First-principles data

rigid-ion Morse (force field) gives BaSr2Sc2O6 (I4/mmm) an elastic constant C44 of 34.11 GPa, a Poisson's ratio (Hill average) of 0.363, a longitudinal speed of sound in a polycrystal of 5.487 km/s, a transverse speed of sound in a polycrystal of 2.548 km/s and an elastic Debye temperature of 337.8 K.
evGW0@r²SCAN predicts that Ca4Mg4Si3Ge (I4mm) (remark: doubtful) has a calculated band gap of 0.65 eV.
HSE06 predicts that Hf₂Pt₁₂AlGa intermetallic (I4/mmm) has a density of states within about 0.4 eV of the Fermi level of 0.395 states/eV per atom, a highest zone-centre vibration of the computed cell of 220.6 cm⁻¹ and an energy of mixing from HfPt6Ga and HfPt6Al in the P4/mmm structure of 0.610 meV/atom.
r2SCAN gives tungsten incorporated on the aluminum sublattice (W_Al) (next to 8 Al and 4 Ti) in HfGa2-type Al₂Ti (substitution level 1/16) a density of states within about 0.4 eV of the Fermi level of 0.458 states/eV per atom.
PBEsol predicts that the (100) surface of Bi2O2Se (C2/c) (12.4 Å film) has a surface energy of 0.24 J/m².
r²SCAN+D4 predicts that Br substituting for S (next to 3 Cu and 1 Si) in Cu2SiS3 (Cmc21) (1 in 18) has a net spin moment of the cell of 1 μB and a largest spin moment on one atom of 0.202 μB.
mBJ gives the neutral lithium interstitial (Liᵢ) in aluminum vanadate (P2/c) (supercell size: 24 atoms) a net spin moment of the cell of 1 μB and a largest spin moment on one atom of 0.878 μB.
PBEsol gives a neutral indium-site vacancy (V_In) (next to 1 As, 2 In and 3 Sb) in AsIn₃Sb₂ (P1) (supercell size: 36 atoms) a mean outward shift of the defect site's first shell of neighbours of -0.283 Å and a largest shift of a host atom of 0.724 Å.
PBEsol predicts that scheelite-type barium tungstate has an energy of formation of -2.70 eV per atom. When BaWO4 (I41/a) is measured, the formation enthalpy is -407.7 kcal/mol, or -2.947 eV/atom (298 K).
HSE06 gives the (110) surface of francium palladium telluride Fr₂Pd₃Te₄ (Fmmm) (thickness t = 6.0 Å) a calculated smallest direct gap of 0.467 eV.
TASK gives the (001) surface of barium disilicide (P4₃32) (thickness t = 15.0 Å) (remark: doubtful) a work function of 2.68 eV.
PBEsol+SOC gives V3Se4 (C2/m) a calculated band gap of 0.00 eV.
PBEsol+DMFT gives a neutral gold-site vacancy (V_Au) in Ni₇Au₂ intermetallic (P3̄1m) (supercell size: 27 atoms) a largest lasting moment of a d shell in the paramagnet of 0.473 μB and a largest instantaneous moment of a d shell of 1.049 μB.
PBEsol gives Heusler AlCo₂Nb (Fm3̄m) (remark: doubtful: the average over energy may be far from the value at the Fermi level itself, and can even change the other way) a spin polarisation near the Fermi level of 18.11 %.
r2SCAN predicts that iridium incorporated on the gallium sublattice (Ir_Ga) in CGaV₂ MAX phase (substitution level 1/8) has a lattice constant a of 2.912 Å, a lattice constant c of 12.82 Å, a mean distance from the doped site to its 12 nearest neighbours of 2.804 Å and a change in volume per atom of -0.022 %.
r2SCAN predicts that the (100) surface of beta-potassium borohydride (thickness t = 9.3 Å) has a surface energy of 0.25 J/m².
r²SCAN+rVV10 predicts that chromium incorporated on the bismuth sublattice (Cr_Bi) in Bi₂O₉Si₃ (P6₃/m) (substitution level 1/4) (remark: doubtful: it includes the strain energy of another functional's geometry) has a substitution energy of -0.34 eV.
rVV10 gives PtSe₃TeV (Pm) an energy of formation of -0.42 eV per atom.
r2SCAN gives C substituting for Se (site 2 of 3) in Cu3PSe4 (Pmn21) (1 in 16) a lattice constant a of 7.507 Å, a lattice constant b of 6.646 Å, a lattice constant c of 6.299 Å, a mean distance from the doped site to its 4 nearest neighbours of 1.866 Å and a change in volume per atom of -3.711 %.
PBEsol gives Ge substituting for Si in Sc3SiTe2 (C2/m) (1 in 6) a substitution energy of -0.31 eV.
HISS predicts that the (001) surface of Ni₂Cu intermetallic (I4₁/amd) (thickness t = 10.5 Å) has a net moment of 0.60 μB per atom.
r2SCAN gives Fe substituting for Zr in ZrS (P4/nmm) (1 in 16) (remark: doubtful: the cells may differ in a second way, such as a distortion that only some of them made, so their differences needn't come from the stated change) a density of states within about 0.4 eV of the Fermi level of 0.480 states/eV per atom.
r2SCAN gives a neutral calcium antisite on the indium site (Ca_In) in calcium osmium indium oxide Ca₂OsInO₆ (P2₁/c) (supercell size: 40 atoms) (remark: not the ground state) a mean outward shift of the defect site's first shell of neighbours of 0.085 Å and a largest shift of a host atom of 0.096 Å.
PET-OMat-S (machine-learned potential) gives Hf₄CuZn intermetallic (P4/mcc) an energy of formation of -0.10 eV per atom.
r²SCAN+rVV10 predicts that W4Mo4SeSTe14 (P1) has a hole mass (harmonic mean over directions) of 1.829 m_e and an energy of mixing from W2Mo2SeTe7 and W2Mo2STe7 in the Cm structure of -0.517 meV/atom.
r2SCAN predicts that niobium incorporated on the zirconium sublattice (Nb_Zr) in zirconium palladium silicide ZrPdSi (Pnma) (substitution level 1/8) has a substitution energy of 1.09 eV.
PBEsol gives a neutral palladium-site vacancy (V_Pd) (next to 4 Ni and 8 Pd) in Pd₃Ni intermetallic (P4/mmm) (Pd-rich environment, 32 atoms per supercell) a defect formation energy of 1.69 eV.
r2SCAN predicts that CuAgCr2Sn2Se8 (Imm2) has a net moment of 0.43 μB per atom.
HSEsol predicts that ordered W₀.₅Mo₀.₅S₂ (Pc) has a calculated smallest direct gap of 2.138 eV and a hole mass (harmonic mean over directions) of 0.686 m_e. In experiments on W0.5Mo0.5S2 (alloy, P63/mmc), the smallest direct gap is 1.85 eV (photoluminescence).
EAM (force field) predicts that the (110) surface of Cu₅Al₄ intermetallic (I4/mmm) (thickness t = 16.7 Å) has a surface energy of 1.24 J/m².
PBEsol predicts that a (10-10) film of CoPt (about 9 Å thick, with Ni for the outermost Pt) has a density of states within about 0.2 eV of the Fermi level of 1.123 states/eV per atom, a spin polarisation near the Fermi level of -56.57 % and a largest spin moment on one atom of 1.948 μB.
HSE06 gives LaLi₄O₈Sb₃ (I4mm) a density of 4.965 g/cm³, a mean distance to the nearest neighbour of 2.034 Å, a lattice constant a of 4.784 Å, a lattice constant c of 19.28 Å, a mean distance from La to its nearest neighbour of 2.147 Å and a mean distance from Sb to its nearest neighbour of 1.911 Å.